Computed values

Task: estimate the HSE06 result for monoclinic hafnium titanium palladium arsenide (Hf2TiPd4As4) (space group Pm, monoclinic).
Answer: computed band gap Eg 0.00 eV

Q: What does mTASK give for Hf2Zr2S7Se (space group P3m1) (+2% uniaxial strain along [0001], other dimensions held)?
A: The computed band gap Eg is 1.29 eV.

Task: estimate the LAK result for tetragonal RuNi4Al5 intermetallic (space group P4/mmm, tetragonal) (+1.5% uniaxial strain along [001]).
Answer: computed band gap Eg 0.00 eV

Q: What does HSE06+D3 give for monoclinic C8H4N2S2 (space group P2_1/c, monoclinic)?
A: The computed band gap Eg is 3.89 eV.

Q: What does HSE06 give for tetragonal Nb7Sn intermetallic (space group I4/mmm, tetragonal) (+2.4% biaxial strain in the (110) plane)?
A: The computed band gap Eg is 0.00 eV.

Q: What does HSE06 give for rhombohedral In4Al3NAs6 (space group R3m, rhombohedral)?
A: The computed band gap Eg is 0.00 eV.

Q: What does HISS give for orthorhombic TiZr2Ru4Ge2Si2 (space group Immm, orthorhombic)?
A: The computed band gap Eg is 0.00 eV.

Task: estimate the HSE06+D3 result for monoclinic C2H5O3Re (space group P2_1/c, monoclinic) (at 4.5 GPa).
Answer: computed band gap Eg 4.77 eV

Task: estimate the B3LYP result for cubic ordered CdTe0.75Se0.25 (space group P-43m, cubic) (-0.8% biaxial strain in the (001) plane).
Answer: computed band gap Eg 1.66 eV

Q: What does LDA give for C14H8Se2 (space group Pbca) (at 4 GPa)?
A: The computed band gap Eg is 2.11 eV.

Q: What does SOGGA give for Hg4Ag (space group I4/m)?
A: The computed band gap Eg is 0.00 eV.

Q: What does HSE06+D3 give for monoclinic InSH (space group Pm, monoclinic) (+2% uniaxial strain along [001])?
A: The computed band gap Eg is 2.48 eV.

Q: What does r²SCAN give for TaCo2Al3 (space group P4/mmm)?
A: The computed band gap Eg is 0.00 eV.

Task: estimate the vdW-DF-C09 result for Pb7Se5Te2 (space group R3m).
Answer: computed band gap Eg 0.68 eV

Q: What does r2SCANh give for tetragonal strontium hafnium sulfide (Sr3Hf2S7) (space group I4/mmm, tetragonal)?
A: The computed band gap Eg is 1.38 eV.

Q: What does r2SCAN+rVV10 give for NaCl-type gallium nitride (+1.5% biaxial strain in the (110) plane)?
A: The computed band gap Eg is 0.89 eV.
Experiment gives unstrained GaN (wurtzite, P63mc) a band gap of 3.4 eV (at Γ).

Q: What does HISS give for CaRuPb2O6 (space group R3) (R3 order with 43% unlike pairs) (remark: doubtful)?
A: The computed band gap Eg is 0.36 eV.

Q: What does HSE06 give for rhombohedral SrZnO2 (strontium zinc oxide) (space group R-3m, rhombohedral) (+2% biaxial strain in the (10-10) plane, other dimensions held)?
A: The computed band gap Eg is 3.69 eV.
Experiment gives SrZnO2 (Pnma) a band gap of 3.95 eV (nanostructure, optical absorption edge).

Q: What does r2SCAN+rVV10 give for orthorhombic vanadium tungsten selenide (VW3Se8) (space group Pmm2, orthorhombic) (-1% biaxial strain in the (010) plane)?
A: The computed band gap Eg is 0.00 eV.

Q: What does PBEsol give for Ti2NbTe4 (space group C2/m) (+2.25% biaxial strain in the (001) plane)?
A: The computed band gap Eg is 0.00 eV.

Task: estimate the DD-r2SCANH result for 4H-silicon carbide (space group P6_3mc, hexagonal) (+1.2% shear strain between [1-100] and [0001]).
Answer: computed band gap Eg 3.41 eV
Measurements on unstrained SiC (4H, P63mc) find a band gap of 3.23 eV (indirect).

Task: estimate the HSE06 result for trigonal ordered CsLaTe0.5Se1.5 (space group P3m1, trigonal) (+3% biaxial strain in the (11-20) plane).
Answer: computed band gap Eg 2.25 eV

Task: estimate the HSE12s result for monoclinic In8Al2P8BiSb (space group Pm, monoclinic) (-2% biaxial strain in the (010) plane).
Answer: computed band gap Eg 0.60 eV

Task: estimate the DD-RSH-CAM result for tetragonal SrHfSe3 (strontium hafnium selenide) (space group I4/mcm, tetragonal).
Answer: computed band gap Eg 1.37 eV